Within GGA-PBEsol, the (100) surface plane of InZr5 (Cmmm, no. 65) (film thickness 6.6 Å) is found to have a work function of 3.88 eV.
The (101) surface of Sc4ZrNi5 (P4/mmm) (6.1 Å film) was studied in GGA-PBEsol, where its work function equals 3.84 eV.
Within HSE, the (100) surface plane of AlNbNiRu (I-4m2, no. 119) (film thickness 6.0 Å) is found to have a work function of 4.21 eV.
A (110) slab of CoIr2 (roughly 9 Å in thickness, a {100} face of the cubic parent, outermost cobalt substituted with rhodium) was studied in GGA-PBEsol, where its work function equals 5.49 eV.
Within HSE, the (11-20) surface plane of BiN2Sc4Sn (P-6m2, no. 187) (film thickness 8.3 Å) is found to have a work function of 3.45 eV.
Within rev-vdW-DF2, the (110) surface plane of Au2CuTa (P4mm, no. 99) (film thickness 10.1 Å) is found to have a work function of 4.89 eV.
When TiTe2 (1T-CdI2 type, P-3m1) is measured, the work function is 5.5 eV ((001) face, very-low-energy electron diffraction). A nanosheet of CdI2-type titanium(IV) telluride (number of layers: 2) was studied in rev-vdW-DF2, where its work function equals 5.08 eV.
The (11-20) surface plane of ordered YP0.8Sb0.2 (R-3m, no. 166) (film thickness 8.0 Å) was studied in BEEF-vdW, where its work function equals 3.96 eV.
The (11-20) surface plane of AgIrLa2 (R-3m, no. 166) (film thickness 12.6 Å) was studied in optB88-vdW, where its work function equals 2.84 eV.
Within r²SCAN, the (110) surface plane of MoPt5V4 (P4/mmm, no. 123) (film thickness 7.6 Å) is found to have a work function of 4.83 eV.
The (10-11) surface plane of Ag2Cu3 (R-3m, no. 166) (film thickness 4.7 Å) was studied in GGA-PBEsol, where its work function equals 4.50 eV.
The (100) surface plane of CuGe2LaNi (P4/nmm, no. 129) (film thickness 6.3 Å) was studied in DFT-LDA, where its work function equals 4.07 eV.